Benchmark for sphalerite (ZnS)

Thermal expansion at 300 K: calculated: r²SCAN, quasi-harmonic to first order 7.1 10⁻⁶/K; PBEsol 6.495 10⁻⁶/K; PBE 7.591 10⁻⁶/K; fully quasi-harmonic phonons in HSE06 (with r²SCAN's k-mesh correction) 7.4 10⁻⁶/K; r²SCAN+rVV10 6.7 10⁻⁶/K; PET-OMAD-S (machine-learned potential) 6.282 10⁻⁶/K; first-order quasi-harmonic phonons in HSE06 (with r²SCAN's k-mesh correction) 7.2 10⁻⁶/K; r²SCAN+rVV10, quasi-harmonic to first order 6.6 10⁻⁶/K; PBEsol, quasi-harmonic to first order 6.9 10⁻⁶/K; LDA 5.695 10⁻⁶/K; r²SCAN 7.1 10⁻⁶/K | experiment: 6.8 10⁻⁶/K (cubic, 300 K); 6.6 10⁻⁶/K (zinc blende, 298 K); 6.2 10⁻⁶/K (zincblende, 300 K)
LO phonon: calculated: revPBE 320 cm⁻¹; r²SCAN+D4 346 cm⁻¹; B3LYP 334 cm⁻¹; PBE0 347 cm⁻¹; HSE06 345 cm⁻¹; PBEsol 339 cm⁻¹; PBE 327 cm⁻¹; r²SCAN 342 cm⁻¹; r²SCAN+D3 348 cm⁻¹; PBE+D3 340 cm⁻¹; HSE06+D3 359 cm⁻¹; RPBE 318 cm⁻¹; LDA 348 cm⁻¹; BLYP 313 cm⁻¹ | experiment: 43.2 meV, or 348 cm⁻¹ (cubic)
Volume: calculated: PBE+SOC 20.55 Å³/atom; r²SCAN 19.56 Å³/atom; PBE 20.18 Å³/atom; PBEsol 19.22 Å³/atom; HSE06 19.96 Å³/atom; LDA 18.7 Å³/atom; vdW-DF-cx 19.39 Å³/atom; Stillinger-Weber (force field) 19.75 Å³/atom; SevenNet-0 (machine-learned potential) 20.25 Å³/atom; PBE0 19.91 Å³/atom; r²SCAN+D4 19.35 Å³/atom; PBE+D3(BJ) 19.46 Å³/atom; optB86b-vdW 19.72 Å³/atom; rSCAN 19.43 Å³/atom | experiment: 19.84 Å³/atom (diffraction)